{"compound": "ZrTiPt", "space_group": "Amm2", "method": "r2SCAN meta-GGA", "volume [Å³ per atom]": 18.1}
{"compound": "LaY2Zr", "space_group": "R3m", "method": "r2SCAN meta-GGA", "volume [Å³ per atom]": 31.2}
{"compound": "Cd2Re2O7", "space_group": "Fd-3m", "measured": "volume = 12.13 Å³/atom (diffraction)", "method": "r2SCAN meta-GGA", "volume [Å³ per atom]": 12.2}
{"compound": "Nd3IrO7", "space_group": "P21/c", "measured": "volume = 13.83 Å³/atom (diffraction)", "method": "r2SCAN meta-GGA", "volume [Å³ per atom]": 14.0}
{"compound": "Sr2CdBr6", "space_group": "P-3", "method": "r²SCAN+rVV10", "volume [Å³ per atom]": 28.6}
{"compound": "Sr2CeUO6", "space_group": "P21/c", "method": "r²SCAN+U", "volume [Å³ per atom]": 16.2}
{"compound": "In3PuS6", "space_group": "P21/m", "method": "r2SCAN meta-GGA", "volume [Å³ per atom]": 22.1}
{"compound": "Co4Ni15Al", "space_group": "P4/mmm", "method": "r2SCAN meta-GGA", "volume [Å³ per atom]": 10.7}
{"compound": "YMg3Zn", "space_group": "P21/m", "method": "r2SCAN meta-GGA", "volume [Å³ per atom]": 23.0}
{"compound": "Rb4AgNp3O12", "space_group": "Im-3m", "method": "r2SCAN meta-GGA", "volume [Å³ per atom]": 16.3}
{"compound": "Ag3Al5", "space_group": "Cm", "method": "r2SCAN meta-GGA", "volume [Å³ per atom]": 16.3}
{"compound": "Zr3NiN", "space_group": "Cmcm", "method": "r2SCAN meta-GGA", "volume [Å³ per atom]": 16.1}
{"compound": "C16H13N3", "space_group": "P-1", "method": "r²SCAN+rVV10", "volume [Å³ per atom]": 9.1}
{"compound": "Li4Ge2F", "space_group": "Cmmm", "method": "r2SCAN meta-GGA", "volume [Å³ per atom]": 13.7}
{"compound": "CmBr3", "space_group": "Cmcm", "method": "r²SCAN+rVV10", "volume [Å³ per atom]": 29.2}
{"compound": "MnTiTe4", "space_group": "P-3m1", "method": "r²SCAN+rVV10", "volume [Å³ per atom]": 27.1}